## titanium dioxide-II in #60
PET-OMat-S (machine-learned potential) results
Hill shear modulus: 79.57 GPa
E_VRH: 210.8 GPa
VRH Poisson's ratio: 0.325
polycrystalline longitudinal sound velocity: 8.536 km/s
shear sound speed (polycrystalline): 4.351 km/s
Debye temperature from elastic constants: 662.5 K
experiment: TiO2 (P42/mnm): shear modulus = 111.6 GPa (Hill average of measured elastic constants); TiO2 (phase not stated): Young's modulus = 280 GPa (typical, dense ceramic), Debye temperature = 760 K (limit as T approaches 0 K); TiO2 (rutile, P42/mnm): Poisson's ratio = 0.278, longitudinal speed of sound = 9.15 km/s (polycrystal), transverse speed of sound = 5.138 km/s (single crystal, 298 K, Hill average from single-crystal constants, ultrasonic pulse)